Crystal; Symmetry; Case; Method; Remark; Result; lab value
LiMnF4; P21/c, #14; -; r²SCAN; -; volume 11 A^3/atom; -
TiCoSi; P-62m, #189; Nb_Ti center, 1-in-9 replacement; r²SCAN; doubtful: the average over energy may be far from the value at the Fermi level itself, and can even change the other way; electronic density of states near the Fermi level (within about 0.4 eV) 0.649 states/eV per atom; -
GaAl4N5(100) surface; I-4, #82; 10.4-Å-thick slab; PET-MAD-S 1.6+D3(BJ) (machine-learned potential); -; γ_surf 4.6 J m⁻²; -
MgRh2Zn2; -; film with its surfaces parallel to the (100) planes, approximately 14 Å thick, indexed in the unit cell of the ordered structure; PBEsol; -; "unit cell dimension a 3.035 Å; unit-cell edge length b 6.888 Å; mean nearest-neighbour distance 2.550 Å; thickness between the outermost atoms 12.89 Å"; -
SrScSb; I4/mmm, #139; neutral Sb_Sc center, supercell of 30 atoms; r²SCAN; -; "mean outward displacement of first-shell atoms from the defect site -0.029 Å; greatest distance moved by any host atom 0.399 Å"; -
Ni2AuAgPb4; P2/m, #10; -; HSE06; -; calculated E_gap 0.0 eV; -
rock-salt gallium nitride; Fm-3m, #225; Au_Ga center, 1-in-16 replacement; BLYP+D3; -; calculated energy gap between occupied and unoccupied states 0.000 eV; -
BeCd2HgTe4; I-42m, #121; -; r²SCAN; -; "hole effective mass mh* harmonically averaged over directions 0.215 mₑ; polycrystalline shear modulus in the Voigt-Reuss-Hill approximation 18.40 GPa; Young's modulus E in the Hill approximation 48.51 GPa; elastic tensor component C11 59.97 GPa; elastic tensor component C12 36.50 GPa; elastic tensor component C13 36.73 GPa"; -
red lead (Pb3O4); Pbam, #55; P_O center (3-fold site), 1-in-16 replacement; DD-PBE0; doubtful; "total magnetic moment per cell 0.500 μ_B; highest spin magnetic moment among all atomic sites 0.184 μ_B"; -
BeZn2TeSe2; Cm, #8; -; PBE0+SOC; -; volume 23 A^3/atom; -
Sc6In2N; Fm-3m; neutral Sc vacancy, 36-atom cell, from the pure elements; PET-OMAD-S (machine-learned potential); -; formation enthalpy 1.8 eV; -
ferroelectric LiNbO3; R3c; Au substituting for Li, 1 in 8; PBEsol; -; "calculated largest gap near EF 2.297 eV; calculated energy gap between occupied and unoccupied states 2.297 eV"; undoped LiNbO3 (R3c): optical gap = 3.83 eV (optical absorption)
Ga5BN6; P-62m, #189; -; vdW-DF3-opt2; -; volume 13 A^3/atom; -
zinc tantalate (ZnTa2O6); Imm2, #44; -; MACE-MPA-0 (machine-learned potential); -; compression modulus 171 GPa; -
La3Se2S; P-3m1, #164; neutral Se_S center, supercell of 24 atoms; r²SCAN; -; "mean outward displacement of first-shell atoms from the defect site 0.080 Å; greatest distance moved by any host atom 0.080 Å"; -
B1 lead sulfide; -; Y_Pb center, 1-in-16 replacement; HSE06; doubtful: it includes the strain energy of another functional's geometry; substitutional energy -3.4 eV; -
CsUO3Cl; P21/m, #11; -; PBEsol; -; "average high-frequency dielectric constant 3.659; direction-averaged n(0) 1.913"; -
WSSe; Pnnm, #58; neutral V_W center, supercell of 24 atoms; HSE06+D3(BJ); -; "calculated largest gap near EF 0.256 eV; calculated energy gap between occupied and unoccupied states 0.256 eV"; WSSe (P3m1): optical gap = 1.9 eV (film, 1 layer, 0 K, photoluminescence)
Zr2TaGe6(001) surface; C222, #21; 20.8-Å-thick slab; r²SCAN; -; electronic density of states near the Fermi level (within about 0.2 eV) 0.344 states/eV per atom; -
NaLiO2; Cm; -; HSE06; doubtful: the cell and its end members may not have kept one structure; formation energy referenced to the C2/m phases of LiO and NaO 6.917 meV per atom; -
IrGa2(10-10) surface; P-62m, #189; 12.3-Å-thick slab; LDA; -; vacuum work function 4.8 eV; -
La2Pd3AgP4; P-4m2; -; HSE06; -; formation enthalpy -1.0 eV per atom; -
CdZn2Se3; P21/m, #11; 2D sheet, 2 ML; HSE06+D3; -; "mean nearest-neighbour distance 2.538 Å; thickness between the outermost atoms 8.629 Å; mean spacing of neighbouring layers 5.356 Å"; -
TiMoAlN; P-3m1; Cl substituting for N (next to 6 Mo), 1 in 8; PBEsol; -; electronic density of states near the Fermi level (within about 0.4 eV) 0.540 states/eV per atom; -
Ta4MoS3Se7; Cm, #8; N_S center (site 1 of 3), 1-in-9 replacement; r²SCAN+D3(BJ); -; "unit cell dimension a 5.844 Å; unit-cell edge length b 3.370 Å; cell length c 31.75 Å; mean dopant-site bond length (CN = 3) 2.041 Å; per-atom volume change ΔV/V0 -0.252 %"; -
magnesium metasilicate post-perovskite; -; Bi_Si center, x_Bi = 25%; r²SCAN; -; "total magnetic moment per cell 1 μ_B; highest spin magnetic moment among all atomic sites 0.420 μ_B"; -
LiTbSe2(11-20) surface; R-3m, #166; 8.1-Å-thick slab; HSE06; -; conduction band minimum below the vacuum level 2.8 eV; -
CaY2Au2CuIn3; Cm, #8; Li_Au center, 1-in-6 replacement; LDA; doubtful: it includes the strain energy of another functional's geometry; substitutional energy 1.6 eV; -
Ba2LaRhO6; Fm-3m, #225; N_O center, 1-in-18 replacement; r²SCAN; -; "electronic density of states near the Fermi level (within about 0.4 eV) 0.282 states/eV per atom; spin polarization P close to the Fermi level -75.13 %; total magnetic moment per cell 6.999 μ_B; highest spin magnetic moment among all atomic sites 1.092 μ_B"; -
MnRuRh2Ga2; Cm, #8; -; HSE12s; -; magnetic moment per atom 0.7 μ_B/atom; -
ReAu5; Amm2, #38; -; HSE06; -; calculated E_gap 0.0 eV; -
ScNi2Sb; P63/mmc; (10-10) surface, 10.9 Å film; SevenNet-l3i5 (machine-learned potential); -; γ_surf 1.6 J m⁻²; -